## PdNi₇Ge₄Si₄ in Pm
DFT-PBEsol results
atomic volume: 12.8 Å³ per atom

## AlBNAs in R3m
DFT-PBEsol results
atomic volume: 12.5 Å³ per atom

## scandium oxide (Sc₂O₃) in R3m, -1.2% uniaxial strain along [11-20]
rigid-ion Morse (force field) results
atomic volume: 12.6 Å³ per atom
lab value: unstrained Sc2O3 (Ia-3): volume = 11.89 Å³/atom (296 K, diffraction)

## CSi₇ in Pm
GFN1-xTB (tight binding) results
atomic volume: 18.8 Å³ per atom

## ordered Hf₀.₅Zr₀.₅N in P4/mmm, at 3 GPa
rSCAN results
atomic volume: 11.6 Å³ per atom

## TaSiC₂ in P3m1
DFT-PBE results
atomic volume: 12.4 Å³ per atom

## ordered SrHf₀.₅Ti₀.₅O₃ in P4/mmm, -1% biaxial strain in the (001) plane
PET-OMAD-S (machine-learned potential) results
atomic volume: 12.6 Å³ per atom

## PbCdSSe in R3m
MACE-MPA-0 (machine-learned potential) results
atomic volume: 25.2 Å³ per atom

## ordered Cd₀.₅Hg₀.₅Te in P4/mmm
DFT-PBEsol results
atomic volume: 27.1 Å³ per atom

## ordered Mg₀.₂₅Cd₀.₅Zn₀.₂₅Te in Cm, +2% biaxial strain in the (001) plane
PET-OMAD-S (machine-learned potential) results
atomic volume: 33.0 Å³ per atom

## FeCoGa2 in P21
SevenNet-l3i5 (machine-learned potential) results
atomic volume: 13.0 Å³ per atom

## magnesium aluminum oxide (Mg₃Al₂O₆) in R3m, -1.6% biaxial strain in the (0001) plane
DFT-PBEsol results
atomic volume: 10.3 Å³ per atom